Li2CaO2 (P-3m1)
functional: DFT-r2SCAN
mean atomic volume: 10 Å3/atom

ZrPdGe (Pnma)
functional: r2SCAN+rVV10
mean atomic volume: 17 Å3/atom

gallium orthoniobate (GaNbO4) (No. 12)
functional: r2SCAN+D4
mean atomic volume: 12 Å3/atom
experiment: GaNbO4 (C2): volume 12.59 Å³/atom (diffraction)

PbAuSe3 (I4/mcm)
functional: r2SCAN+rVV10
mean atomic volume: 25 Å3/atom

Ca1 Cl6 Ge1 (No. 149)
functional: vdW-DF-cx
mean atomic volume: 28 Å3/atom

sodium yttrium chloride (Na3YCl6) (No. 146)
functional: r2SCAN+rVV10
mean atomic volume: 25 Å3/atom
experiment: Na3YCl6 (P21/c): volume 25.23 Å³/atom (293 K, diffraction)

Cd1 Na2 O4 Si1 (No. 7)
functional: DFT-r2SCAN
mean atomic volume: 14 Å3/atom

Al1 Cu1 Si1 Te4 (No. 82)
functional: r2SCAN+rVV10
mean atomic volume: 28 Å3/atom